First-principles data

Na2BaBe2F8 (R-3m, rhombohedral)
functional: PET-MAD-S 1.6 (machine-learned potential)
lowest optical phonon at the zone centre (negative if imaginary): -136.2 cm⁻¹

ZrCo5 (F-43m, cubic)
functional: DFT (LDA)
density of states within about 0.2 eV of the Fermi level: 1.416 states/eV per atom
spin polarisation near the Fermi level: -65.05 %
shear modulus (Hill average): 87.19 GPa
Young's modulus (Hill average): 231.8 GPa
elastic constant C11: 327.1 GPa
elastic constant C12: 176.0 GPa

cubic quadruple perovskite LaMn7O12, 2 GPa
functional: DFT (r2SCAN)
net magnetic moment: 1.40 μB per atom
measured: LaMn7O12 (C2/m): net moment 0.2 μB/atom (a remanent moment, at a low temperature, by magnetisation measurements, on a polycrystal)

NbCo3B2 (P6/mmm, hexagonal)
functional: vdW-DF2
computed band gap: 0.00 eV

A15 V3Pd, +1.12% [001]/[110] shear strain
functional: DFT (r2SCAN)
density of states within about 0.2 eV of the Fermi level: 1.502 states/eV per atom
energy relative to the unstrained cell: 0.362 meV/atom
shear stress: 0.780 GPa

C2H2BClF3N (P-1, triclinic), 1.5 GPa
functional: r²SCAN+D3(BJ)
computed smallest direct gap: 5.007 eV

ordered Hf0.5Zr0.5Ga (C2, monoclinic)
functional: vdW-DF2
density of states within about 0.4 eV of the Fermi level: 0.618 states/eV per atom

Pb5MgSe3Te3 (P3m1, trigonal), (11-20) plane strained biaxially by -4.5%
functional: GFN1-xTB (tight binding)
volume: 25.9 Å³ per atom